Calculated properties

HSE06+D3(BJ) gives Bi replacing Hf (13-fold site) in Hf₃Te₂ [I4/mmm] (1 of 15 replaced) a ΔE_sub of 1.71 eV.

r2SCAN+SOC predicts that Cu₂NiCo [R3̄m] has an electronic density of states near the Fermi level (within about 0.2 eV) of 0.602 states/eV per atom, a maximum spin magnetic moment on a single atom of 1.867 μB and a largest magnitude of the atomic orbital moment μL of 0.066 μB.

DFT-r2SCAN predicts that W₃Ta₂ [R3̄m] has a cell volume per atom of 16.6 Å³ per atom.

DFT-HSE06 predicts that a (1 0 0)-oriented surface of CdFrP [P4/nmm] (thickness t = 11.2 Å) has an IP of 3.24 eV.

HSE12s gives a (112̄0)-oriented surface of AuCaAs [P6̄m2] (thickness t = 19.5 Å) (remark: doubtful: it includes the strain energy of another functional's geometry) a surface energy γ of 0.81 J m-2.

DFT-r2SCAN predicts that HfSb2 [I4/mcm] has an electronic density of states near the Fermi level (within about 0.4 eV) of 0.282 states/eV per atom.

DFT-r2SCAN gives AlAg [C2/m] a cell volume per atom of 16.5 Å³ per atom. Measurements on AlAg (R-3m) find a volume of 17.18 Å³/atom (diffraction).

DFT-PBEsol predicts that a (101̄0)-oriented surface of Cs₃ClBr₂ [P3̄m1] (thickness t = 8.7 Å) has an IP of 4.95 eV.

DFT-PBEsol predicts that a (112̄0)-oriented surface of GaPd₂La [R3̄m] (thickness t = 8.8 Å) has a WF of 3.87 eV.

DFT-HSE06 gives Te replacing S (site 3 of 3) in Cu₂SiS₃ [Fdd2] (1 of 12 replaced) an a of 7.564 Å, a b-axis lattice constant of 22.68 Å, a lattice parameter c of 10.37 Å, a doped-site bond distance d_avg, averaged over the 4 nearest neighbours of 2.554 Å and a ΔV/V (per-atom volumes) of 3.907 %.

DFT-HSE06 predicts that a neutral In-on-P antisite defect (next to 2 Al and 2 In) in Al₂In₂N₃P [Pm] (32-atom simulation cell) has a calculated highest occupied to lowest unoccupied eigenvalue gap of 0.000 eV.

rVV10 gives a neutral vacant S site (2-fold site) in PtGeS₂Se [C2/m] (vs. pure elements, 30 atoms/cell) a formation energy E_f of 1.90 eV.

DFT-PBEsol predicts that Cd substituting for Zn in Ba4AgZn [P4/mmm] (1 in 4) has a ΔE_sub of -0.26 eV.

DFT-HSE06 predicts that a (101̄0)-oriented surface of In₃CoSc₃Ge₂ [P6̄2m] (thickness t = 12.1 Å) has a WF of 3.70 eV.

DFT-PBEsol gives Br replacing Se (5-fold site) in In₆IrSe₂S [P1] (1 of 6 replaced) an a of 6.608 Å, a b-axis lattice constant of 6.712 Å, a lattice parameter c of 7.678 Å, a doped-site bond distance d_avg, averaged over the 5 nearest neighbours of 3.175 Å and a ΔV/V (per-atom volumes) of 1.631 %.

rev-vdW-DF2 predicts that a neutral vacant Te site (next to 2 Hg and 2 Zn) in Zn₃Hg₃Se₄Te₂ [Cm] (vs. pure elements, 36 atoms/cell) (remark: doubtful: it includes the strain energy of another functional's geometry) has a formation energy E_f of 0.92 eV.